Formula  Space group  System  Theory  Result  lab value
MnYB4  Pbam  substitutional titanium on the manganese site, 1/8 substitution  PBEsol  unit-cell edge length a 5.891 Å; lattice parameter b 11.39 Å; cell length c 3.382 Å; average distance from the dopant site to its 11 nearest neighbors 2.307 Å; per-atom volume change ΔV/V0 1.230 %  -
SnCuZr  Pnma  -  r2SCAN  unit-cell edge length a 6.706 Å; lattice parameter b 4.323 Å; cell length c 7.722 Å; calculated density 8.114 g/cc; average distance from each atom to its closest neighbor 2.690 Å; separation of the closest pair of atoms 2.554 Å  a = 6.628 Å (experimental cell quoted from ICSD 190123, on the paper's own axes)
sapphire (Al2O3)  -  substitutional iron on the aluminum site, 1/16 substitution  HSE06  unit-cell edge length a 4.775 Å; cell length c 13.03 Å; average distance from the dopant site to its 6 nearest neighbors 1.998 Å; per-atom volume change ΔV/V0 1.255 %  -
SnLaMg  P6_3/mmc  -  PBEsol  unit-cell edge length a 4.860 Å; cell length c 16.00 Å  -
CuSn2  Pnma  -  r2SCAN  unit-cell edge length a 5.357 Å; lattice parameter b 4.101 Å; cell length c 11.69 Å; calculated density 7.786 g/cc; average distance from each atom to its closest neighbor 2.684 Å; separation of the closest pair of atoms 2.563 Å  -
Hf2TiSiC4  P3m1  Nb substituting for Ti, 1 in 4  r2SCAN  unit-cell edge length a 3.398 Å; cell length c 11.10 Å; average distance from the dopant site to its 4 nearest neighbors 2.049 Å; per-atom volume change ΔV/V0 0.411 %  -
PbCuEr  P6_3mc  -  PBEsol  unit-cell edge length a 4.549 Å; cell length c 7.325 Å; calculated density 11.08 g/cc; average distance from each atom to its closest neighbor 2.786 Å; separation of the closest pair of atoms 2.705 Å  -
W2Ba3O9  R-3c  substitutional rhenium on the tungsten site, 1/4 substitution  r2SCAN  unit-cell edge length a 10.16 Å; cell length c 13.92 Å; average distance from the dopant site to its 3 nearest neighbors 1.814 Å; per-atom volume change ΔV/V0 -0.459 %  -